Simulation summary

At the DFT-PBEsol level, the (10-10) surface of Ni3C (space group R-3c) (5.2 Å film) shows an E_vac − EF of 4.95 eV.
According to TASK, rock salt LiH has a calculated largest energy gap near the Fermi level of 5.345 eV and a calculated highest occupied to lowest unoccupied eigenvalue gap of 5.345 eV.
At the LAK level, monoclinic ordered PdPtGe0.5Si1.5 (space group Pm) shows a calculated band gap of 0.00 eV.
At the DFT-PBEsol level, tetragonal AlBN2 (space group P-4m2) shows a ⟨ε∞⟩ of 4.859, a directionally averaged long-wavelength refractive index of 2.204 and an extraordinary minus ordinary refractive index of 0.004.
According to MACE-MPA-0 (machine-learned potential), AlNi5 (space group C2/m) has a mixing enthalpy (reference states: Al and Ni, both in space group Fm-3m) of -254.6 meV atom⁻¹.
According to DFT-PBE, TiO2-II (space group Pbcn) has a mean atomic volume of 10.5 Å³ per atom. In experiments on TiO2 (P42/mnm), the volume is 10.41 Å³/atom (diffraction).
At the PET-OMat-S (machine-learned potential) level, InGa4Sb5 (space group R3m) shows a mean atomic volume of 31.3 Å³ per atom.
According to DFT-PBE, the (100) orthorhombic Al3As2Sb surface (space group Imm2) (t_film = 8.3 Å) has an ionization potential of 5.04 eV.
According to hybrid DFT (HSE06), the (110) B3 TiC surface (t_film = 8.3 Å) (remark: doubtful: the step to a band edge, which was taken from another method's bands, may not hold here) has an E_vac − E_CBM of 3.07 eV.
At the DFT-PBE level, the (11-20) surface of Hg2SeTe (space group R3m) (9.1 Å film) shows a surface formation energy of 0.09 J/m2.
At the DFT-PBEsol level, a neutral Hf vacancy in Hf3N4 (space group I-43d) (28-atom cell, N-rich) shows a formation energy E_f of 8.53 eV.
At the DFT (LDA) level, Se substituting for Bi in In2BiF (space group P4/nmm) (25% Se) (remark: doubtful) shows a density of states N(E) averaged over approximately EF ± 0.4 eV of 0.269 states/eV per atom.
According to DFT-PBE, the (11-20) rhombohedral ordered Ge0.75Sn0.25 surface (space group R3m) (slab thickness 6.4 Å, H-passivated) has an ionization potential of 4.67 eV.
According to MACE-MPA-0 (machine-learned potential), a neutral Sb monovacancy (V_Sb) in tetragonal ThSbSe (space group P4/nmm) (24-atom supercell, referenced to the pure elements) has a formation energy E_f of 0.87 eV.
According to PET-MAD-S 1.6 (machine-learned potential), the (100) tetragonal In2BP2As surface (space group I-4m2) (t_film = 7.6 Å) has a surface formation energy of 0.47 J/m2.
According to MACE-MPA-0 (machine-learned potential), Sc2AlN3 (space group C2/m) has a shear modulus (VRH average) of 142.7 GPa and an isotropic Young's modulus in the Voigt–Reuss–Hill (VRH) scheme of 351.7 GPa.
At the TPSS level, Bi on the W site (Bi_W) in 2H-WSe2 (sublattice concentration 1/8) (remark: doubtful) shows a M_tot per cell of 0.001 Bohr magnetons and a highest spin magnetic moment among all atomic sites of 0.000 Bohr magnetons.
At the DFT (r2SCAN) level, the (10-10) hexagonal diamond Sn surface (space group P6_3/mmc) (slab thickness 12.0 Å, H-passivated) shows a calculated direct gap Eg,dir of 0.564 eV. When bulk Sn (α, Fd-3m) is measured, the band gap is 0.0 eV (0 K).
According to DFT-PBE, Cl on the Se site (Cl_Se) in pyrite-type ZnSe2 (space group Pa-3) (sublattice concentration 1/16) (remark: doubtful) has a M_tot per cell of 0.428 Bohr magnetons and a highest spin magnetic moment among all atomic sites of 0.146 Bohr magnetons.
At the DFT (r2SCAN) level, orthorhombic Pd3Rb2Se4 (space group Fddd) shows a unit-cell edge length a of 6.403 angstrom, a unit-cell parameter b of 11.17 angstrom, a lattice parameter c of 27.59 angstrom, a mass density of 5.425 g/cm³, an average nearest-neighbor distance of 2.737 angstrom and a minimum interatomic distance of 2.467 angstrom. In the lab, it shows a = 6.353, b = 11.076, c = 27.092 Å (powder X-ray diffraction, on the paper's own axes).
At the rev-vdW-DF2 level, an atomically thin sheet of rhombohedral GeSb2Se4 (space group R3m) (1-layer-thick film) shows a cleaving energy of 0.37 J/m2.
According to DFT-PBE, the (100) monoclinic NiRuGe2 surface (space group P2_1) (t_film = 14.3 Å) has an E_vac − EF of 4.40 eV.
According to PET-OMat-S (machine-learned potential), stage-2 LiC12 (remark: doubtful: it includes the strain energy of another functional's geometry) has an E_form of -0.14 eV per atom.
According to r2SCAN+D4, the (11-20) trigonal Zn2BeSSe2 surface (space group P3m1) (t_film = 5.7 Å) has an E_vac − E_CBM of 3.62 eV.
According to DFT-PBE, a thin film exposing the (110) face of SnHgTi2 (t_film ≈ 7 Å, surface ∥ parent {101}_tet, Pb replacing the outermost Hg) has an E_vac − EF of 3.99 eV.
At the DFT-PBE level, O'3-NaNiO2 (space group C2/m) shows a highest spin magnetic moment among all atomic sites of 0.719 Bohr magnetons. In the lab, it shows an ordered moment of 1 μB (monoclinic Jahn-Teller distorted layered structure, powder, for Ni, neutron diffraction).
According to optB86b-vdW, beta-Si3N4 (space group P63/m) has a calculated largest energy gap near the Fermi level of 4.317 eV and a calculated highest occupied to lowest unoccupied eigenvalue gap of 4.317 eV. Experimentally, Si3N4 (amorphous) has a band gap of 5.0 eV (298 K).
According to DFT-PBE, K on the Ba site (K_Ba) in rhombohedral PbBaSSe (space group R3m) (sublattice concentration 1/7) has a unit-cell edge length a of 4.474 angstrom, a lattice parameter c of 21.97 angstrom, an average distance from the dopant site to its 6 nearest neighbors of 3.301 angstrom and a lattice volume change on a per-atom basis of -0.762 %.
According to PBE+D3(BJ), a neutral C vacancy (site 1 of 3) in Si2CGe (space group Cm) (36-atom cell, from the pure elements) (remark: doubtful: it includes the strain energy of another functional's geometry) has a formation energy E_f of -0.70 eV.
According to HSE06@PBE, the (010) monoclinic ordered Al0.5Ga0.5P0.5As0.25Sb0.25 surface (space group Cm) (t_film = 6.0 Å) (remark: doubtful: the step to a band edge, which was taken from another method's bands, may not hold here) has a calculated direct gap Eg,dir of 0.837 eV.
At the PET-MAD-S 1.6+D3(BJ) (machine-learned potential) level, an atomically thin sheet of hexagonal WS2 (space group P6_3/mmc) (N = 2 layers) shows a cleaving energy of 0.51 J/m2.
At the DFT (LDA) level, O3-CrKS2 (remark: doubtful: it includes the strain energy of another functional's geometry) shows an E_form of -1.07 eV per atom.